Computed values

With r²SCAN+rVV10, we obtain for zirconium vanadium telluride (Zr₃VTe₈) (#12) a plasma energy of 1.89 eV, a root-mean-square Fermi velocity of 2.89 ×10⁵ m/s, a ρ0λ product of 56.3 ×10⁻¹⁶ Ω m², a lowest plasma frequency ωp of 1.05 eV, a largest principal value of ωp of 2.28 eV and a product of resistivity and electron mean free path along the most favourable axis of 38.8 ×10⁻¹⁶ Ω m².
With DFT-r2SCAN, we obtain for iron nickel antimonide (Fe₂Ni₉Sb) (#123) a plasma energy of 2.40 eV, a root-mean-square Fermi velocity of 2.20 ×10⁵ m/s, a ρ0λ product of 22.8 ×10⁻¹⁶ Ω m², a lowest plasma frequency ωp of 1.10 eV, a largest principal value of ωp of 2.83 eV and a product of resistivity and electron mean free path along the most favourable axis of 17.0 ×10⁻¹⁶ Ω m².
With DFT-r2SCAN, we obtain for HfPt₉Ga₂ intermetallic (#123) a plasma energy of 3.51 eV, a root-mean-square Fermi velocity of 3.51 ×10⁵ m/s, a ρ0λ product of 15.5 ×10⁻¹⁶ Ω m², a lowest plasma frequency ωp of 3.45 eV, a largest principal value of ωp of 3.54 eV and a product of resistivity and electron mean free path along the most favourable axis of 15.0 ×10⁻¹⁶ Ω m².
Calculations on Sc5RhIn4 (P4/mmm) with DFT-r2SCAN yield a plasma energy of 3.63 eV, a root-mean-square Fermi velocity of 4.40 ×10⁵ m/s, a ρ0λ product of 18.4 ×10⁻¹⁶ Ω m², a lowest plasma frequency ωp of 3.08 eV, a largest principal value of ωp of 3.87 eV and a product of resistivity and electron mean free path along the most favourable axis of 16.5 ×10⁻¹⁶ Ω m².
With DFT-r2SCAN, we obtain for CaLa₅Ga₃ intermetallic (#193) a plasma energy of 2.34 eV, a root-mean-square Fermi velocity of 2.75 ×10⁵ m/s, a ρ0λ product of 25.7 ×10⁻¹⁶ Ω m², a lowest plasma frequency ωp of 1.96 eV, a largest principal value of ωp of 2.95 eV and a product of resistivity and electron mean free path along the most favourable axis of 15.1 ×10⁻¹⁶ Ω m².
Calculations on palladium platinum boride (PdPtB) (#10) with DFT-r2SCAN yield a plasma energy of 5.51 eV, a root-mean-square Fermi velocity of 8.00 ×10⁵ m/s, a ρ0λ product of 13.5 ×10⁻¹⁶ Ω m², a lowest plasma frequency ωp of 4.34 eV, a largest principal value of ωp of 6.34 eV and a product of resistivity and electron mean free path along the most favourable axis of 9.81 ×10⁻¹⁶ Ω m².
With DFT-r2SCAN, we obtain for Ta₃ReRu intermetallic (#123) a plasma energy of 4.21 eV, a root-mean-square Fermi velocity of 4.57 ×10⁵ m/s, a ρ0λ product of 13.5 ×10⁻¹⁶ Ω m², a lowest plasma frequency ωp of 2.43 eV, a largest principal value of ωp of 4.86 eV and a product of resistivity and electron mean free path along the most favourable axis of 10.1 ×10⁻¹⁶ Ω m².
With DFT-r2SCAN, we obtain for ZrCoIrGa intermetallic (#216) a plasma energy of 3.17 eV, a root-mean-square Fermi velocity of 4.41 ×10⁵ m/s and a ρ0λ product of 23.1 ×10⁻¹⁶ Ω m².
Calculations on NbIr₇ intermetallic (#225) with DFT-r2SCAN yield a plasma energy of 7.11 eV, a root-mean-square Fermi velocity of 5.93 ×10⁵ m/s and a ρ0λ product of 6.73 ×10⁻¹⁶ Ω m².
With DFT-r2SCAN, we obtain for ScCu2In (P63/mmc) a plasma energy of 2.78 eV, a root-mean-square Fermi velocity of 3.73 ×10⁵ m/s, a ρ0λ product of 25.2 ×10⁻¹⁶ Ω m², a lowest plasma frequency ωp of 2.76 eV, a largest principal value of ωp of 2.82 eV and a product of resistivity and electron mean free path along the most favourable axis of 24.7 ×10⁻¹⁶ Ω m².
With DFT-r2SCAN, we obtain for ScPtIn4 (Cmcm) a plasma energy of 3.87 eV, a root-mean-square Fermi velocity of 6.99 ×10⁵ m/s, a ρ0λ product of 23.8 ×10⁻¹⁶ Ω m², a lowest plasma frequency ωp of 2.90 eV, a largest principal value of ωp of 4.66 eV and a product of resistivity and electron mean free path along the most favourable axis of 16.7 ×10⁻¹⁶ Ω m².
Calculations on scandium ruthenium carbide (Sc₃RuC₄) (#71) with DFT-r2SCAN yield a plasma energy of 2.84 eV, a root-mean-square Fermi velocity of 3.38 ×10⁵ m/s, a ρ0λ product of 23.7 ×10⁻¹⁶ Ω m², a lowest plasma frequency ωp of 1.70 eV, a largest principal value of ωp of 3.61 eV and a product of resistivity and electron mean free path along the most favourable axis of 15.5 ×10⁻¹⁶ Ω m².
Calculations on Ba₂CaAu₃Sn₄ intermetallic (#115) with DFT-r2SCAN yield a plasma energy of 3.19 eV, a root-mean-square Fermi velocity of 5.08 ×10⁵ m/s, a ρ0λ product of 26.7 ×10⁻¹⁶ Ω m², a lowest plasma frequency ωp of 2.01 eV, a largest principal value of ωp of 3.64 eV and a product of resistivity and electron mean free path along the most favourable axis of 20.8 ×10⁻¹⁶ Ω m².
With DFT-r2SCAN, we obtain for manganese cobalt germanide (MnCoGe) (#46) a plasma energy of 2.55 eV, a root-mean-square Fermi velocity of 3.44 ×10⁵ m/s, a ρ0λ product of 32.0 ×10⁻¹⁶ Ω m², a lowest plasma frequency ωp of 1.97 eV, a largest principal value of ωp of 2.97 eV and a product of resistivity and electron mean free path along the most favourable axis of 23.2 ×10⁻¹⁶ Ω m².
Calculations on Cu₅Au₇Sn intermetallic (#44) with DFT-r2SCAN yield a plasma energy of 5.11 eV, a root-mean-square Fermi velocity of 7.49 ×10⁵ m/s, a ρ0λ product of 15.1 ×10⁻¹⁶ Ω m², a lowest plasma frequency ωp of 4.48 eV, a largest principal value of ωp of 5.49 eV and a product of resistivity and electron mean free path along the most favourable axis of 13.3 ×10⁻¹⁶ Ω m².
With DFT-r2SCAN, we obtain for Sc12ZnIn3 (P4/mmm) a plasma energy of 2.29 eV, a root-mean-square Fermi velocity of 2.52 ×10⁵ m/s, a ρ0λ product of 26.4 ×10⁻¹⁶ Ω m², a lowest plasma frequency ωp of 2.07 eV, a largest principal value of ωp of 2.39 eV and a product of resistivity and electron mean free path along the most favourable axis of 23.9 ×10⁻¹⁶ Ω m².
Calculations on τ-Co₂₃B₆ with DFT-r2SCAN yield a plasma energy of 2.74 eV, a root-mean-square Fermi velocity of 1.99 ×10⁵ m/s, a ρ0λ product of 17.4 ×10⁻¹⁶ Ω m² and a spin polarisation of the current of 61 %.
With DFT-r2SCAN, we obtain for pyrite-type PdSb₂ a plasma energy of 2.88 eV, a root-mean-square Fermi velocity of 4.97 ×10⁵ m/s and a ρ0λ product of 31.0 ×10⁻¹⁶ Ω m².
Calculations on copper titanium sulfide (CuTi₅S₁₀) (#2) with DFT-r2SCAN yield a plasma energy of 2.01 eV, a root-mean-square Fermi velocity of 2.72 ×10⁵ m/s, a ρ0λ product of 35.9 ×10⁻¹⁶ Ω m², a lowest plasma frequency ωp of 1.34 eV, a largest principal value of ωp of 2.28 eV and a product of resistivity and electron mean free path along the most favourable axis of 28.6 ×10⁻¹⁶ Ω m².
With DFT-r2SCAN, we obtain for La₃Pd₆Sn₅ intermetallic (#59) a plasma energy of 3.08 eV, a root-mean-square Fermi velocity of 4.12 ×10⁵ m/s, a ρ0λ product of 22.6 ×10⁻¹⁶ Ω m², a lowest plasma frequency ωp of 2.03 eV, a largest principal value of ωp of 4.10 eV and a product of resistivity and electron mean free path along the most favourable axis of 12.3 ×10⁻¹⁶ Ω m².
Calculations on Sc₂Pt₉Ga intermetallic (#123) with DFT-r2SCAN yield a plasma energy of 4.06 eV, a root-mean-square Fermi velocity of 3.80 ×10⁵ m/s, a ρ0λ product of 12.5 ×10⁻¹⁶ Ω m², a lowest plasma frequency ωp of 3.73 eV, a largest principal value of ωp of 4.22 eV and a product of resistivity and electron mean free path along the most favourable axis of 11.4 ×10⁻¹⁶ Ω m².
Calculations on SrAg2In3 (C2/m) with DFT-r2SCAN yield a plasma energy of 4.24 eV, a root-mean-square Fermi velocity of 7.24 ×10⁵ m/s, a ρ0λ product of 20.9 ×10⁻¹⁶ Ω m², a lowest plasma frequency ωp of 2.94 eV, a largest principal value of ωp of 5.23 eV and a product of resistivity and electron mean free path along the most favourable axis of 13.8 ×10⁻¹⁶ Ω m².
With DFT-r2SCAN, we obtain for hcp In a plasma energy of 10.35 eV, a root-mean-square Fermi velocity of 15.6 ×10⁵ m/s, a ρ0λ product of 7.35 ×10⁻¹⁶ Ω m², a lowest plasma frequency ωp of 10.05 eV, a largest principal value of ωp of 10.92 eV and a product of resistivity and electron mean free path along the most favourable axis of 6.60 ×10⁻¹⁶ Ω m². In the lab, In (I4/mmm) shows a plasma energy of 10.9 eV (unrestricted Drude plus two-Lorentz fit).
Calculations on strontium indium sulfide (Sr₄InS₅) (#79) with r²SCAN+rVV10 yield a plasma energy of 1.53 eV, a root-mean-square Fermi velocity of 4.04 ×10⁵ m/s, a ρ0λ product of 85.8 ×10⁻¹⁶ Ω m², a lowest plasma frequency ωp of 0.23 eV, a largest principal value of ωp of 2.62 eV and a product of resistivity and electron mean free path along the most favourable axis of 29.0 ×10⁻¹⁶ Ω m².